Calculated properties

| compound | symmetry | system | method | remark | result | expt. |
|---|---|---|---|---|---|---|
| InGa2BSb4 | P-4m2 | - | GGA-PBEsol | without LO-TO splitting | highest zone-center phonon 454 cm-1 | - |
| Zn6STe5 | P3m1 | -3% biaxial strain in the (10-10) plane | PET-OMat-S (machine-learned potential) | - | energy relative to the unstrained cell 13.53 meV/atom; mean in-plane stress, positive in tension -2.675 GPa | - |
| NbCo2Pt | P4/mmm | - | r²SCAN | - | longitudinal speed of sound in a polycrystal 5.802 km/s; transverse speed of sound in a polycrystal 3.299 km/s; elastic Debye temperature 462.2 K | - |
| BiSbTe$_{2}$Se$_{2}$ | Cm | at 0.5 GPa | SCAN0 | doubtful | calculated smallest direct gap 1.370 eV | - |
| Ga$_{2}$Al$_{4}$P$_{3}$Sb$_{3}$ | Pmm2 | - | GGA-PBEsol | - | hole mass (harmonic mean over directions) 0.185 m_e; energy relative to the P-4m2 order with 22% unlike pairs 0.834 meV/atom | - |
| AuCl$_{3}$ (gold(III) chloride) | P2$_{1}$/c | -1.5% uniaxial strain along [100] | HSEsol | - | calculated band gap 2.52 eV | - |
| MgV2O5 | Cmcm | +1.2% uniaxial strain along [001] | r²SCAN | - | lattice constant a 3.645 Å; lattice constant b 9.997 Å; lattice constant c 11.13 Å; density 3.377 g/cm³; mean distance to the nearest neighbour 1.804 Å; shortest distance from O to its first shell of neighbours 1.633 Å | MgV2O5 (Cmcm): a = 3.692 Å (X-ray diffraction, on the paper's own axes) |
| Sc$_{3}$Sb$_{2}$Te | P-3m1 | - | OFR2 | - | volume 24.9 Å³/atom | - |